Calculated properties

With GGA-PBE, we obtain for PtRhW6 (P4/mmm, No. 123) (ε_biax = +2% in the (001) plane) an electronic density of states near the Fermi level (within about 0.2 eV) of 0.927 states/eV per atom.

Calculations on NbCuP2 (R-3m, No. 166) with PET-MAD-S 1.6 (machine-learned potential) (remark: doubtful: it relaxed to a cell whose proportions differ from the given one's by over 8%) yield a lowest ω_opt(Γ) (< 0 if imaginary) of 78.62 cm⁻¹.

With SevenNet-l3i5 (machine-learned potential), we obtain for Zn5S3Se2 (R3m, No. 160) an atomic volume of 21.6 Å^3/atom.

Calculations on fcc palladium with GGA-PBE yield an atomic volume of 15.3 Å^3/atom. In the lab, it shows a volume of 14.75 Å³/atom (diffraction).